Calculated properties

With r2SCAN+rVV10, we obtain for KInSe2 (C2/c) a V/N of 31.2 Å³/atom. In the lab, it shows a volume of 31.17 Å³/atom (diffraction).

Calculations on Cs2CdGe3Se8 (P2_12_12_1) with r2SCAN+D3 yield a cell parameter a of 7.732 angstrom, a b of 12.682 angstrom and a lattice parameter c of 17.861 angstrom. As measured, Cs2CdGe3Se8 (P212121) has a = 7.705, b = 12.682, c = 17.821 Å (293 K, diffraction, on the paper's own axes).